{"formula": "rhombohedral GaBAsSb", "sg": "R3m", "xc": "DFT-PBEsol", "electron effective mass [m0]": 0.30}
{"formula": "hexagonal Co₂PSb", "sg": "P-6m2", "xc": "DFT-PBEsol", "lattice parameter a [Å]": 3.557, "length of lattice vector c [Å]": 5.077, "ρ [g/cc]": 8.079, "avg. NN distance r_NN [Å]": 2.356}
{"formula": "tetragonal Li₂PbTiO₄", "sg": "I-4m2", "xc": "LDA+U", "calculated smallest direct gap [eV]": 1.284}
{"formula": "Si3GeSn2", "sg": "Cm", "xc": "DFT-PBEsol", "calculated band gap E_g [eV]": 0.00}
{"formula": "trigonal Ga₃PAs₂", "sg": "P3m1", "xc": "DFT-PBEsol", "lattice parameter a [Å]": 3.949, "length of lattice vector c [Å]": 9.672, "ρ [g/cc]": 4.957, "avg. NN distance r_NN [Å]": 2.400}
{"formula": "Ag2Cl", "sg": "P-3m1", "xc": "PET-OMat-S (machine-learned potential)", "Voigt–Reuss–Hill shear modulus [GPa]": 9.56, "polycrystalline Young's modulus (Hill) [GPa]": 27.03, "stiffness matrix element C11 [GPa]": 56.96, "stiffness matrix element C12 [GPa]": 37.44, "stiffness matrix element C13 [GPa]": 51.48, "stiffness matrix element C33 [GPa]": 120.8}
{"formula": "rhombohedral Au₂In₃Bi", "sg": "R3m", "xc": "DFT-PBE", "remark": "doubtful: it includes the strain energy of another functional's geometry", "ΔE_f [eV/atom]": -0.17}
{"formula": "ζ-niobium pentoxide", "case": "+1.6% uniaxial strain along [010]", "xc": "DFT-PBEsol", "lattice parameter a [Å]": 12.74, "lattice constant b [Å]": 4.965, "length of lattice vector c [Å]": 5.522, "ρ [g/cc]": 5.215, "avg. NN distance r_NN [Å]": 1.861, "shortest bond length from O to its first coordination sphere [Å]": 1.802, "observed": "Nb2O5 (C2/c): a = 12.73 Å (crystal structure determination, on the paper's own axes); unstrained Nb2O5 (B, C2/c): density = 5.29 g/cm³ (X-ray)"}
{"formula": "cubic zinc sulfide", "case": "+0.8% biaxial strain in the (001) plane", "xc": "DFT (LDA)", "V/N [Å3/atom]": 18.7, "observed": "unstrained ZnS (F-43m): volume = 19.84 Å³/atom (diffraction)"}
{"formula": "trigonal BAlNSb", "sg": "P3m1", "case": "at 4 GPa", "xc": "DFT-PBEsol", "calculated band gap E_g [eV]": 0.00}
{"formula": "tetragonal Mn₃Co₃Sn₂", "sg": "P4mm", "case": "+2.25% uniaxial strain along [100]", "xc": "DFT-PBEsol", "remark": "not the ground state", "length of lattice vector c [Å]": 7.053, "ρ [g/cc]": 9.098, "avg. NN distance r_NN [Å]": 2.565, "shortest bond length from Mn to its first coordination sphere [Å]": 2.529, "first-shell Mn bond distance (max.) [Å]": 2.738, "mean transverse strain ε_trans [%]": -0.805}
{"formula": "SrBi2SnO6", "sg": "R32", "xc": "DFT-PBE", "V/N [Å3/atom]": 17.3}